First-principles data

YNbO4 (P2/c, no. 13), +1.5% biaxial strain in the (010) plane / GGA-PBE / lattice constant a: 5.212 Å / lattice constant b: 5.407 Å / lattice constant c: 5.422 Å / density: 5.372 g/cm³ / mean distance to the nearest neighbour: 1.990 Å / shortest distance from O to its first shell of neighbours: 1.871 Å [measured: unstrained YNbO4 (C2/c): density = 5.52 g/cm³]
fluorite-type BaF2 / B3LYP / computed band gap: 9.08 eV [measured: band gap = 10.6 eV (probably a direct gap, at 298 K, by two-photon absorption)]
AlBN2 (P-62m) / HSE06@PBE / computed smallest direct gap: 3.961 eV
ordered SrZr0.5Ti0.5O3 (Amm2, no. 38), at 8 GPa / GGA-PBEsol / longest distance from Sr to its first shell of neighbours: 3.049 Å / change in volume: -4.848 %